Crystal, Symmetry, System, Method, Remark, Result, experiment
Cd3Al5, P2/m, -, WC, -, electronic DOS in a window of about ±0.2 eV centered on the Fermi energy 0.367 states/eV per atom, -
PbSn, R-3m, -, MACE-MPA-0 (machine-learned potential), -, formation enthalpy 0.03 eV per atom, -
InAl2PAs2, I-4m2, at 2 GPa, DFT (r2SCAN), -, electron effective mass m* 0.33 mₑ, -
Co2Cu2Al, Imm2, uniaxial [100] strain of -1%, EAM (force field), doubtful: it relaxed to a cell whose proportions differ from the given one's by over 8%, E_strain 0.398 meV atom⁻¹; axial stress under uniaxial loading (tensile positive) -1.056 GPa, -
CsPb4As3, P4/mmm, constrained to the CsHg4As3 lattice, DFT (r2SCAN), -, calculated energy band gap 0.00 eV, -
ordered GeS0.5Se0.5, P4/mmm, -, PET-OMAD-S (machine-learned potential), -, elastic stiffness coefficient c44 18.66 GPa; Poisson's ratio (Voigt–Reuss–Hill average) 0.272; aggregate compressional wave velocity VP 4.613 km/s; aggregate shear-wave velocity VS 2.580 km/s; Debye characteristic temperature from elastic data 313.6 K, -
TiZr2O6, P-3m1, -, DFT-PBEsol, -, formation enthalpy -3.26 eV per atom, -
IrCoSi2, P2_1, -, DFT (LDA), doubtful: it includes the strain energy of another functional's geometry, formation enthalpy -0.65 eV per atom, -
Ti2GaC MAX phase, P6_3/mmc, sheared by +3.6% between the [0001] and [11-20] axes, DFT-PBEsol, -, average nearest-neighbor distance 2.252 angstrom; shortest Ti–neighbor distance in the first coordination shell 2.084 angstrom; distance from Ti to its farthest first-shell neighbor 2.104 angstrom, -
BaSe, Fm-3m, on the lattice of BaS, PET-OMat-S+D3(BJ) (machine-learned potential), -, aggregate compressional wave velocity VP 4.059 km/s; aggregate shear-wave velocity VS 2.129 km/s; Debye characteristic temperature from elastic data 221.9 K, -
Mn2Fe3Ni7, Fmmm, -, DFT (LDA), -, electronic DOS in a window of about ±0.4 eV centered on the Fermi energy 1.251 states/eV per atom; spin polarization near the Fermi level -0.37 %; maximum local spin moment 2.511 Bohr magnetons, -
ordered AlP0.5Sb0.5, P3m1, -, MACE-MPA-0 (machine-learned potential), -, volume 24.9 Å³/atom, -
LiLuO2, R-3m, -, DFT-PBE, without LO-TO splitting, maximum zone-center phonon frequency (no LO-TO splitting) 499 cm^-1, -
Si3Ge2Sn, P3m1, -, MACE-MPA-0 (machine-learned potential), -, volume 23.5 Å³/atom, -
silver gallium telluride, Ama2, -, PET-OMat-S (machine-learned potential), -, energy relative to the ordered I-42d structure 42.98 meV atom⁻¹, -
nichromite (nickel chromite), -, +4.5% (001) biaxial strain, DFT-PBEsol, -, magnetic moment per atom 0.57 μB per atom, "unstrained NiCr2O4 (spinel, Fd-3m): saturation moment per atom 0.043 μB"
M-yttrium tantalate, C2/c, -, DFT-PBEsol, -, formation enthalpy -3.34 eV per atom, "formation enthalpy -2067 kJ/mol (powder, 298 K, oxide melt solution calorimetry)"
HSbTe3, R-3, -, vdW-DF-cx, -, formation enthalpy 0.19 eV per atom, -
SrTi2GeO6, P4/mmm, at 6 GPa, GW (G₀W₀@PBE), -, calculated minimum direct energy gap 3.633 eV, -
MnCo7, P4/mmm, +2% (001) biaxial strain, DFT-PBEsol, -, magnetic moment per atom 1.86 μB per atom, -
ordered PbHf0.5Ti0.5O3, P4mm, -1.6% (110) biaxial strain, DFT-PBEsol, -, ε⊥ (normal to the (110) plane) 1.133 %, -
TiGe, F-43m, -, DFT-PBE, -, volume 25.0 Å³/atom, -
ordered Zn0.5Hg0.5Se0.5Te0.5, R3m, -, PBE+D3, without LO-TO splitting, maximum zone-center phonon frequency (no LO-TO splitting) 175 cm^-1, -
CdZnSe2, R3m, -, Stillinger-Weber (force field), -, softest optical mode frequency at q = 0 (negative if unstable) 73.69 cm^-1, -
IrMoO5, Amm2, -, SevenNet-0 (machine-learned potential), -, modulus of rigidity (Hill average) 41.36 GPa; Young's modulus E in the Hill approximation 115.1 GPa, -
Cd2MgS2Se, Imm2, -, DFT-PBE, -, formation enthalpy -0.86 eV per atom, -
HfSnO4, Cmmm, uniaxial [010] strain of -1%, DFT-PBEsol, -, orientationally averaged effective hole mass (harmonic average) 1.635 mₑ; E_strain 1.739 meV atom⁻¹; axial stress under uniaxial loading (tensile positive) -4.201 GPa, -
tin dioxide, Imma, -, DFT-PBEsol, -, calculated energy band gap 1.70 eV, "SnO2 (rutile, P42/mnm): band gap 3.7 eV (0 K)"
Ga6TeSe3S2, -, nanosheet, DFT-PBEsol, -, lattice constant a 6.470 angstrom; average nearest-neighbor distance 2.425 angstrom; thickness between the outermost atoms 4.932 angstrom, -
MnAuNiIn, F-43m, -, PET-OMat-S (machine-learned potential), -, volume 16.1 Å³/atom, -
Li8HfO6, R-3, +1.5% (0001) biaxial strain, DFT-PBEsol, -, ε⊥ (normal to the (0001) plane) -0.876 %, -
MoSeS, C2/m, -2% biaxial strain in the (100) plane, DFT (LDA), doubtful, electron effective mass m* 0.47 mₑ, -